[DFT (r2SCAN)] BaAu2Bi2(100) surface (P2_1/m, no. 11): WF = 3.8 eV
[DFT (r2SCAN)] Y3In5 (Cmcm), (111) surface (remark: on (111), next to Y): r2SCAN activation energy for dissociation of adsorbed H2 = 0.14 eV, H2 dissociation TS energy (r2SCAN) = -0.08 eV
[DFT (r2SCAN)] Na4MgGe2Se6 (C2): magnetic moment per atom = 0.0 μB/atom
[DFT (r2SCAN)] LaPtGa(101) surface (Pnma, no. 62): H adsorption energy (r2SCAN) = -0.53 eV, S adsorption energy (r2SCAN) = -2.629 eV, r2SCAN-calculated ΔΔE_ads(H − S) = 2.09 eV
[DFT (r2SCAN)] zinc-blende ZnO, spin-restricted: V/N = 12 Å³/atom [measured: ZnO (P63mc): volume = 11.90 Å³/atom (293 K, diffraction)]
[DFT (r2SCAN)] Mo5C2 (C2/c, no. 15), dilute Ag impurity: enthalpy of solution of Ag = 2.03 eV, Ag dissolution enthalpy under solute-saturated conditions = 2.03 eV, Ag solute misfit volume ΔV = 2.5 Å³
[hybrid DFT (HSE06)] Y6Bi17VO36 (P1, no. 1): theoretical band gap = 2.5 eV
[DFT (r2SCAN)] Zr3RuSi3 (Pnma, no. 62): mean energy for a set of vacant lattice sites = 2.31 eV
[hybrid DFT (HSE06)] CaTi2SnO6 (Amm2, no. 38): electron complexity factor (HSE06) = 2.3, smallest principal electron effective mass (HSE06) = 0.98 m0, largest principal electron effective mass (HSE06) = 27.07 m0, minimum same-k energy spacing from the lowest conduction band to the next near the conduction band minimum in HSE06 = 1.05 eV, assured electron complexity factor (HSE06) = 1.8, assured electron density-of-states effective mass (HSE06) = 2.05 m0
[hybrid DFT (HSE06)] orthorhombic perovskite strontium hafnium oxide (Pnma, no. 62): theoretical band gap = 5.9 eV [measured: SrHfO3 (Pnma): band gap = 6.1 eV (film, spectroscopic ellipsometry)]
[DFT (r2SCAN)] Ca3Pd2Pb2 (Pbcm, no. 57): compression modulus = 52 GPa
[DFT (r2SCAN)] inverse perovskite Ti3AlN: E_surf for the lowest-energy termination of the most easily formed face = 1.71 J m⁻², WF of the most easily formed facet in its most stable termination = 4.04 eV
[RPA, on RPBE's structures] Sr3Pd2Cu3(001) surface (Cmcm, no. 63): adsorption energy ΔE_ads of H at the random-phase approximation (RPA) level = -0.27 eV, RPA adsorption energy of CO = -1.08 eV, E_ads(H) − E_ads(CO) (RPA) = 0.80 eV
[r2SCAN+rVV10] Ba2Cu2ThS5 (C2/m, no. 12): heat of formation = -1.8 eV atom⁻¹
[DFT (r2SCAN)] CuV5O12 (C2, no. 5): G = 32 GPa, Young's modulus = 84 GPa
[DFT (r2SCAN)] NaBa16Ag7Sc8O32(112) surface (I4/mmm, no. 139): surface energy σ = 1.2 J m⁻²